* perovskite SrFeO3, -1% biaxial strain in the (111) plane: HSE06 magnetization M 0.80 μB per atom; vs expt.: unstrained SrFeO3 (Pm-3m): saturation moment per atom 0.7 μB (in a saturating field, 4 K, pulsed-field magnetization along [111])
* Pt7Ni3 (C2/m), spins ferromagnetic: PBEsol magnetization M 0.30 μB per atom
* FeZn6 (Fm-3m), +3% biaxial strain in the (111) plane, other dimensions held: EV93 magnetization M 0.19 μB per atom
* MnN (I4/mmm), +1% biaxial strain in the (100) plane: HSE06 magnetization M 0.00 μB per atom
* Cs2KMoBr6 (Fm-3m): r²SCAN magnetization M 0.30 μB per atom
* Mn3Si (Pm-3m), on the lattice of Mn3Ge: LDA magnetization M 1.15 μB per atom
* LaFeCo (Imma): vdW-DF-C09 magnetization M 0.89 μB per atom
* Ti2Co4GaAl (P4/mmm): PBEsol magnetization M 0.18 μB per atom
* AgTmS2 (R-3m), on the lattice of KTmS2: PBEsol magnetization M 0.48 μB per atom
* fcc Ni, +1.5% uniaxial strain along [111], other dimensions held: r²SCAN magnetization M 0.72 μB per atom; vs expt.: unstrained Ni (fcc, Fm-3m): saturation moment per atom 0.61 μB (298 K)
* VGaF3 (Pm-3m), +2% biaxial strain in the (001) plane: PBEsol magnetization M 0.00 μB per atom
* FeAuBi4 (P2/m): PBEsol magnetization M 0.24 μB per atom
* CoCuAs (P4/nmm): HSE06 magnetization M 0.54 μB per atom
* TiTe3 (P4/mmm), +1% biaxial strain in the (110) plane: vdW-DF2 magnetization M 0.49 μB per atom
* MnFe3B4 (C2/m): HISS magnetization M 1.26 μB per atom
* Y6FeBi2 (P-62m), on the lattice of Y6FeSb2: HSE06 magnetization M 0.09 μB per atom
* Pu4As3P (Pm-3m), +1.5% biaxial strain in the (001) plane, other dimensions held: r²SCAN (remark: doubtful: the cells may be in different spin or electronic states, so their differences needn't come from the stated change) magnetization M 2.50 μB per atom
* PbOsF6 (R-3): WC magnetization M 0.25 μB per atom
* Ni7Ag (Fm-3m), on the lattice of Cu7Ag: HSE12 (remark: doubtful: the run may have ended in a false, metastable or unconverged electronic or spin state) magnetization M 0.71 μB per atom
* TiRhCoTl (I-4m2): PBEsol magnetization M 0.00 μB per atom
* MnFe14Si (Cmmm), +2.25% uniaxial strain along [100]: SOGGA magnetization M 1.85 μB per atom
* Fe5Si (P-3m1), +1% biaxial strain in the (0001) plane, other dimensions held: v2-sregTM magnetization M 1.65 μB per atom
* EuHgPb (P63mc): PBEsol magnetization M 2.34 μB per atom
* MnFe2Si (Fm-3m), -1.5% biaxial strain in the (001) plane: LDA magnetization M 0.75 μB per atom; vs expt.: unstrained MnFe2Si (Fm-3m): saturation moment per atom 0.625 μB (isothermal magnetization at 100 K)